We ran PBE on a sheet of C and found that its lattice constant a is 2.465 Å, its mean distance to the nearest neighbour is 1.423 Å and its height between the outermost atoms is 0.000 Å.
We ran PBE+D3(BJ) on WTaS2Se2 (P3m1) and found that its lattice constant a is 3.287 Å, its lattice constant c is 24.77 Å, its density is 8.410 g/cm³, its mean distance to the nearest neighbour is 2.491 Å, its shortest distance from S to its first shell of neighbours is 2.426 Å and its longest distance from S to its first shell of neighbours is 2.448 Å.
We ran PBEsol on SnTiSr2O6 (P4/mmm) (at a pressure of 2.5 GPa) and found that its lattice constant a is 5.596 Å, its lattice constant c is 3.974 Å, its density is 5.841 g/cm³ and its mean distance to the nearest neighbour is 2.120 Å.
When ZnZrH6 (R-3m) (at 20 GPa) is calculated with PBEsol, the lattice constant a is 3.205 Å, the lattice constant c is 15.60 Å, the density is 5.840 g/cm³, the mean distance to the nearest neighbour is 1.817 Å, the shortest distance from Zn to its first shell of neighbours is 1.685 Å and the longest distance from Zn to its first shell of neighbours is 1.685 Å.
We ran PBE+U on NiLaBa3O6 (R-3c) and found that its lattice constant a is 10.40 Å and its lattice constant c is 11.96 Å.
When Sn2ZnO3 (Cmm2) (at 6 GPa) is calculated with r2SCAN+D3(BJ), the lattice constant a is 5.276 Å, the lattice constant b is 15.84 Å, the lattice constant c is 4.241 Å, the density is 6.575 g/cm³, the mean distance to the nearest neighbour is 2.052 Å and the shortest distance from Sn to its first shell of neighbours is 2.167 Å.
When ordered Ga0.5Al0.5BN2 (Cm) ((100) biaxial strain, ε = -3%) is calculated with r2SCAN, the lattice constant a is 10.57 Å, the lattice constant b is 2.750 Å, the lattice constant c is 4.865 Å, the density is 4.563 g/cm³, the mean distance to the nearest neighbour is 1.641 Å and the shortest distance from Ga to its first shell of neighbours is 1.829 Å.
When AgCuS (Cmcm) is measured, a = 4.06, b = 6.66, c = 7.99 Å (diffraction, on the paper's own axes). When unstrained AgCuS (stromeyerite, Cmcm) is measured, the density is 6.26 g/cm³. When AgCuS (Cmcm) (-1.2% uniaxial strain along [100]) is calculated with r2SCAN, the lattice constant a is 3.890 Å, the lattice constant b is 6.813 Å, the lattice constant c is 8.297 Å, the density is 6.147 g/cm³, the mean distance to the nearest neighbour is 2.316 Å and the shortest distance from Cu to its first shell of neighbours is 2.254 Å.